First-principles data

CrB2 (space group I41/amd)
functional: r2SCAN
shear modulus μ: 197 GPa
elastic modulus: 473 GPa
measured: CrB2 (P6/mmm): shear modulus 175 GPa (single crystal, 300 K, rectangular parallelepiped resonance), Young's modulus 540 GPa

orthorhombic MgSb2S4 (space group Cmc2_1)
functional: r2SCAN+rVV10
computed E_gap: 1.7 eV

tetragonal BaN2 (space group I4/mmm)
functional: r2SCAN
average volume per atom: 19 Å³ per atom
measured: BaN2 (C2/c): volume 18.39 Å³/atom (295 K, diffraction)

tetragonal WCuSi2 (space group I4/mmm)
functional: r2SCAN
E_f: 0.1 eV atom⁻¹